Calculated properties

alpha-PbO in P4/nmm, #129, under uniaxial strain of +1.6% in the [100] direction by r2SCAN+rVV10 → c-axis lattice parameter 5.010 Å, crystal density 9.347 g cm⁻³, ⟨d$_{NN}$⟩ 2.306 Å, min. O–1NN distance 2.306 Å, longest O–neighbour distance in the first coordination sphere 2.325 Å, avg. transverse strain ε$_{T}$ -0.800 % [experiment: unstrained PbO (P4/nmm): a = 3.965, c = 4.996 Å (78 K, diffraction); unstrained PbO (litharge (tetragonal), P4/nmm): density = 9.3 g/cm³]
Al$_{2}$NbMo in P4/mmm, #123, in the TiNbAl$_{2}$ lattice by r2SCAN → mean density of states in a window of roughly ±0.2 eV centred on E$_{F}$ 0.660 states/eV per atom, direction-averaged ω$_{p}$ 6.532 eV, in-plane Drude plasma frequency 6.702 eV, unscreened plasma frequency along c 6.177 eV, direction-averaged resistivity scaling figure of merit (ρ$_{0λ}$) 8.105 10⁻¹⁶ Ω m², product of resistivity and electron mean free path in the ab plane 7.421 10⁻¹⁶ Ω m²
Pb$_{2}$MgSSe$_{2}$ in P3m1, #156 by r2SCAN → volume per atom 25 Å^3/atom
MgHg3RhNi in C2/m, at 12 GPa by MACE-MPA-0 (machine-learned potential) (remark: without LO-TO splitting) → highest phonon wavenumber at q = 0 (without LO–TO splitting) 352 cm⁻¹
AlMg$_{2}$ in P6$_{3}$/mmc, #194 by r2SCAN → E$_{form}$ 0.1 eV per atom
ordered In$_{0.5}$Al$_{0.5}$Te in I4/mcm, #140 by SG4 → volume per atom 28 Å^3/atom
YSc$_{4}$N$_{5}$ in Immm, #71 by LDA → E$_{form}$ -2.2 eV per atom
Ag2Cu2TiS4 in I-42m by HSE06 → E$_{form}$ -0.7 eV per atom
NbHfSc$_{2}$Ge$_{2}$ in P$\bar{4}$m2, #115 by MACE-MPA-0 (machine-learned potential) (remark: without LO-TO splitting) → highest phonon wavenumber at q = 0 (without LO–TO splitting) 196 cm⁻¹
rock-salt TlBr by PET-OMAD-S (machine-learned potential) → volume per atom 35 Å^3/atom [experiment: TlBr (Pm-3m): volume = 31.52 Å³/atom (diffraction)]
Hf6O in P-31m, on the lattice of Ti6O by HSE06 (remark: without LO-TO splitting) → highest phonon wavenumber at q = 0 (without LO–TO splitting) 630 cm⁻¹
KF$_{2}$ in I4/mmm, #139 by MS1 → mean density of states in a window of roughly ±0.2 eV centred on E$_{F}$ 1.597 states/eV per atom, ⟨v$_{F}$⟩ 0.652 10⁵ m/s
SrPbAlNbO6 in F-43m by HSE06 → volume per atom 12 Å^3/atom
B2 CoAl in Pm-3m by HSE06 (remark: without LO-TO splitting) → highest phonon wavenumber at q = 0 (without LO–TO splitting) 341 cm⁻¹
GaAsO4 in Cmmm, on the lattice of AlAsO4 by PBEsol → ε(0) 13
SnPtLa in P$\bar{6}$m2, #187 by HSE06 → calculated band-gap energy 0.0 eV
ordered CuAlSe$_{0.5}$S$_{1.5}$ in C2, #5, under uniaxial strain of +2% in the [010] direction by PET-OMAD-S (machine-learned potential) → min. optical phonon freq. at Γ (imag. as negative) 67.52 cm⁻¹
PdRaO$_{3}$ in P6$_{3}$mc, #186 by PBEsol → elastic modulus C$_{33}$ 181.8 GPa, elastic modulus C$_{44}$ 13.79 GPa, Poisson's ratio (Voigt–Reuss–Hill average) 0.315, polycrystalline longitudinal elastic wave velocity v$_{l}$ 3.617 km s⁻¹, S-wave velocity of the polycrystalline material 1.881 km s⁻¹, Debye temperature derived from elastic moduli 251.3 K
ordered Cs$_{0.5}$Rb$_{0.5}$H$_{2}$N in Pm, #6 by PBEsol → min. optical phonon freq. at Γ (imag. as negative) 41.51 cm⁻¹, mean high-frequency relative permittivity 2.955, directionally averaged long-wavelength refractive index 1.719
ordered Cd$_{0.75}$Hg$_{0.25}$S$_{0.5}$Te$_{0.5}$ in R3m, #160 by PBEsol → calculated band-gap energy 0.0 eV
ordered Hg$_{0.75}$Zn$_{0.25}$Se$_{0.25}$S$_{0.5}$Te$_{0.25}$ in Cm, #8 by LDA → B$_{0}$ 60 GPa
Ta$_{2}$MgC in R3m, #160 by r2SCAN → crystal density 10.56 g cm⁻³, ⟨d$_{NN}$⟩ 2.398 Å, cell parameter a 3.108 Å, c-axis lattice parameter 22.45 Å, average distance from the Ta site to its 3 nearest neighbors 2.170 Å
ordered LiTlS$_{0.5}$TeSe$_{0.5}$ in C2, #5 by LDA (remark: doubtful: it includes the strain energy of another functional's geometry) → E$_{form}$ -0.5 eV per atom
SnZrS$_{3}$Se in P3m1, #156 by rVV10 → maximum phonon frequency at Γ (simulation cell) 316.2 cm⁻¹
ordered Mg$_{0.5}$Zn$_{0.5}$O in R3m, #160, +2% equibiaxial strain in (0001) by PBEsol → conduction-band effective mass 0.23 m₀
AlIn$_{4}$Ir$_{4}$B in C2/m, #12 by PBEsol → S-wave velocity of the polycrystalline material 2.311 km s⁻¹, Debye temperature derived from elastic moduli 302.2 K
ordered HfIn$_{0.5}$Ga$_{0.5}$ in Amm2, #38 by r2SCAN → crystal density 11.16 g cm⁻³, ⟨d$_{NN}$⟩ 2.770 Å, cell parameter a 4.247 Å, lattice parameter b 3.357 Å, c-axis lattice parameter 11.30 Å, average distance from the In site to its 9 nearest neighbors 2.947 Å
HfW2O8 in P-3m1 by SevenNet-l3i5+D3(BJ) (machine-learned potential) → volume per atom 17 Å^3/atom
cubic MgO$_{2}$, -3% equibiaxial strain in (001) by HSE06 → calculated band-gap energy 6.6 eV [experiment: MgO2 (Pa-3): optical gap = 4.41 eV (nanostructure, UV-Vis absorption)]
Pb4ZnCuO6 in C2/m by r2SCAN → min. optical phonon freq. at Γ (imag. as negative) -185.5 cm⁻¹
Ni$_{2}$NbSi$_{2}$ in I4/mmm, #139 by HSE06 → volume per atom 13 Å^3/atom
Cu$_{3}$InY$_{2}$O$_{6}$ in C2/m, #12 by r2SCAN → cell parameter a 6.001 Å, lattice parameter b 10.39 Å, c-axis lattice parameter 6.041 Å, crystal density 5.413 g cm⁻³, ⟨d$_{NN}$⟩ 1.923 Å, angle between the a and c axes of the conventional cell 109.4 °